{"formula": "ordered In0.375Ga0.625As", "sg": "Fmm2", "case": "neutral As vacancy (next to 4 Ga), 32-atom supercell, referenced to the pure elements", "xc": "r2SCAN", "formation energy [eV]": 3.5}
{"formula": "Sn2NiF6", "sg": "P-3", "case": "sheet, 2 layers", "xc": "HSE06", "electron effective mass [m_e]": 1.29}
{"formula": "AgNb6Pt", "sg": "Pm-3", "case": "substitutional Au on the Pt site, 1 of 4 replaced", "xc": "SevenNet-0 (machine-learned potential)", "substitution energy [eV]": 1.2}
{"formula": "F6MoSr", "sg": "C2", "xc": "PBEsol", "largest spin moment on one atom [μB]": 1.680}
{"formula": "tetragonal Be12Ti", "case": "substitutional Sc on the Ti site, 1 of 4 replaced", "xc": "r2SCAN", "lattice constant a [Å]": 7.370, "lattice constant c [Å]": 4.155, "mean distance from the doped site to its 20 nearest neighbours [Å]": 2.716, "change in volume per atom [%]": 1.339}
{"formula": "InGeI3", "sg": "Cmcm", "xc": "HSE06", "theoretical smallest direct gap [eV]": 2.406}
{"formula": "Pd5Se", "sg": "C2/m", "case": "(010)-oriented surface, 6.5 Å thick", "xc": "r2SCAN+D3(BJ)", "work function [eV]": 5.0}
{"formula": "IrZn8", "sg": "I4/mmm", "case": "(100)-oriented surface, 8.1 Å thick", "xc": "HSE06", "density of states within about 0.2 eV of the Fermi level [states/eV per atom]": 0.263}
{"formula": "AlMnSi", "sg": "I4mm", "xc": "vdW-DF-C09", "remark": "doubtful: it includes the strain energy of another functional's geometry", "formation energy [eV/atom]": -0.4}
{"formula": "Sb2SeTe2", "sg": "C2/m", "case": "isolated sheet, 2-layer-thick film", "xc": "r2SCAN+D3(BJ)", "theoretical band gap [eV]": 0.6, "experiment": "bulk Sb2SeTe2 (alloy, R-3m): band gap = 0.38 eV (4.2 K, infrared transmission)"}
{"formula": "ordered Ga0.25Al0.75P0.5As0.5", "sg": "Amm2", "case": "substitutional Sn on the As site, 1 of 8 replaced", "xc": "DD-r2SCANH", "theoretical gap between filled and empty levels [eV]": 0.000}
{"formula": "antifluorite magnesium silicide", "xc": "PBEsol", "remark": "doubtful", "refractive index at 193 nm": 0.364, "experiment": "refractive index = 4 (at 550 nm, approximate value)"}
{"formula": "NbMo2Se6", "sg": "Cm", "case": "sheet, 2 layers", "xc": "LDA", "work function [eV]": 5.8}
{"formula": "InGa5Al2N8", "sg": "C222", "case": "neutral N-on-Ga antisite (site 2 of 3), 32-atom cell", "xc": "MS-PBEl", "theoretical widest gap near the Fermi level [eV]": 0.716, "theoretical gap between filled and empty levels [eV]": 0.716}
{"formula": "Ca2O5W", "sg": "C2", "case": "substitutional Sc on the Ca site, 1 of 8 replaced", "xc": "r2SCAN+D3(BJ)-ATM", "theoretical gap between filled and empty levels [eV]": 0.000}
{"formula": "hcp tin", "sg": "P6_3/mmc", "case": "(0001)-oriented surface, 10.7 Å thick", "xc": "HSE12", "work function [eV]": 4.3, "experiment": "Sn (I41/amd): work function = 4.42 eV"}
{"formula": "As6Ga4In3P", "sg": "Cm", "xc": "HSE06", "theoretical widest gap near the Fermi level [eV]": 0.615, "theoretical gap between filled and empty levels [eV]": 0.615}
{"formula": "ordered Al0.25In0.75Br3", "sg": "C2", "xc": "HSE06+D3", "mean distance from In to its 6 nearest neighbours [Å]": 2.685, "mean distance from Al to its 6 nearest neighbours [Å]": 2.511}
{"formula": "Cr3Si2Ti3", "sg": "R32", "xc": "MS1", "remark": "doubtful: it includes the strain energy of another functional's geometry", "formation energy [eV/atom]": -0.2}
{"formula": "D03 Fe3Ge", "case": "substitutional Bi on the Ge site, 1 of 8 replaced", "xc": "PBEsol", "substitution energy [eV]": 2.8}
{"formula": "Ge2Pt3Si2", "sg": "P-1", "case": "substitutional Sb on the Ge site, 1 of 10 replaced", "xc": "PET-MAD-S 1.6 (machine-learned potential)", "substitution energy [eV]": 0.4}
{"formula": "inverse Heusler CoGeMn2", "sg": "F-43m", "case": "substitutional Mg on the Mn site (next to 4 Ge and 4 Mn), with 25% magnesium", "xc": "LDA", "density of states within about 0.4 eV of the Fermi level [states/eV per atom]": 0.665, "spin polarisation near the Fermi level [%]": 36.77, "net spin moment of the cell [μB]": 7.087, "largest spin moment on one atom [μB]": 2.764}
{"formula": "Ba2Sr7", "sg": "P-31m", "case": "neutral Ba-on-Sr antisite (next to 2 Ba and 10 Sr), supercell of 27 atoms, under strontium-rich conditions", "xc": "HSE06", "remark": "doubtful: it includes the strain energy of another functional's geometry", "formation energy [eV]": -0.1}
{"formula": "FeMn4Ti5", "sg": "P4/mmm", "case": "(101)-oriented surface, 8.6 Å thick", "xc": "r2SCAN", "remark": "doubtful", "density of states within about 0.2 eV of the Fermi level [states/eV per atom]": 0.734, "spin polarisation near the Fermi level [%]": -48.45, "largest spin moment on one atom [μB]": 4.087}
{"formula": "B2Co3Lu", "sg": "P6/mmm", "case": "substitutional Y on the Lu site, 1 of 6 replaced", "xc": "OFR2", "remark": "doubtful: it includes the strain energy of another functional's geometry", "substitution energy [eV]": 0.2}
{"formula": "Co2Sn3Y3", "sg": "C2/m", "case": "(010)-oriented surface, 8.6 Å thick", "xc": "AM05", "density of states within about 0.2 eV of the Fermi level [states/eV per atom]": 0.913}
{"formula": "AlFeMnV", "sg": "F-43m", "case": "(110)-oriented surface, 4.0 Å thick", "xc": "r2SCAN", "remark": "doubtful", "density of states within about 0.2 eV of the Fermi level [states/eV per atom]": 0.493, "spin polarisation near the Fermi level [%]": 10.07, "largest spin moment on one atom [μB]": 3.378}
{"formula": "ordered Hf0.5Ti0.5TaGe", "sg": "I4mm", "case": "(100)-oriented surface, 5.7 Å thick", "xc": "mBEEF", "remark": "doubtful: it includes the strain energy of another functional's geometry", "surface energy [J/m2]": 2.4}
{"formula": "Ru5Pt7", "sg": "Cm", "case": "Ni substituting for Pt (site 1 of 7), 1 in 21", "xc": "HSE03", "density of states within about 0.4 eV of the Fermi level [states/eV per atom]": 0.813}
{"formula": "CuNiTi6", "sg": "P4/mmm", "xc": "PET-OMat-S (machine-learned potential)", "energy of mixing from Ti3Cu and Ti3Ni in the P4/mmm structure [meV/atom]": 13.07}
{"formula": "NaFeO2 (sodium ferrite)", "sg": "Pc", "case": "substitutional Cl on the O site (site 2 of 2), 1 of 16 replaced", "xc": "PBEsol", "remark": "doubtful", "net spin moment of the cell [μB]": 0.081, "largest spin moment on one atom [μB]": 3.291}
{"formula": "Ca3HfPd4", "sg": "P4/mmm", "case": "Zr substituting for Hf, 1 in 4", "xc": "PBEsol", "remark": "doubtful", "density of states within about 0.4 eV of the Fermi level [states/eV per atom]": 0.510}